1. PtGaSi in P4/nmm, (100) surface, 10.3 Å film: hybrid DFT (HSE06) computed band gap Eg 0.0 eV
2. LiAg3Ru2O6 in C2/m, Al substituting for Ru, 1 in 6: DFT (r2SCAN) (remark: doubtful: two programs disagree under PBEsol) N(E) within ~0.4 eV of EF 0.188 states/eV per atom, total magnetic moment per cell 11 Bohr magnetons, maximum atom-resolved spin moment 1.426 Bohr magnetons
3. HgSnS in P-1, neutral point defect V_S, 36-atom cell, from the pure elements: DFT (r2SCAN) (remark: doubtful: it includes the strain energy of another functional's geometry) formation enthalpy 1.6 eV
4. TaCrGe in P-62m, (10-10) surface, 17.4 Å film: DFT (PBEsol) WF 4.5 eV
5. BaSr2Cu, (11-20)-oriented film, about 9 Å thick (on the ordered crystal's own axes): rev-vdW-DF2 N(E) within ~0.2 eV of EF 1.199 states/eV per atom
6. AmCl3 in P63/m, (0001) surface, 6.2 Å film: DFT (r2SCAN) conduction band minimum below the vacuum level 6.2 eV
7. Y2Sc4InN7 in R-3m: DFT (r2SCAN) computed widest DOS gap near the Fermi level EF 0.693 eV, computed electronic gap between occupied and empty levels 0.693 eV
8. AgSn2TeSe3 in R-3m, neutral point defect Se_Ag, 28-atom cell: DFT (PBEsol) N(E) within ~0.4 eV of EF 0.347 states/eV per atom
9. ZnV2O6 in Amm2: DFT (PBEsol) (remark: without LO-TO splitting) highest Γ-point phonon frequency 1063 cm^-1; vs measured: ZnV2O6 (C2/m): highest zone-centre phonon 914 cm⁻¹ (powder, Raman)
10. Sr3Lu4O9 in R3: hybrid DFT (HSE06) computed band gap Eg 5.0 eV
11. Hf4VS9Te in P3m1, neutral Hf vacancy (site 3 of 4), 45-atom cell: HSE06+D3(BJ) N(E) within ~0.4 eV of EF 0.070 states/eV per atom, spin polarization P close to the Fermi level 49.50 %, total magnetic moment per cell 4.24 Bohr magnetons, maximum atom-resolved spin moment 1.713 Bohr magnetons
12. Pd14ZnAs in Amm2, neutral Zn-on-Pd antisite (site 1 of 7), 32-atom cell: DFT (r2SCAN) N(E) within ~0.4 eV of EF 0.961 states/eV per atom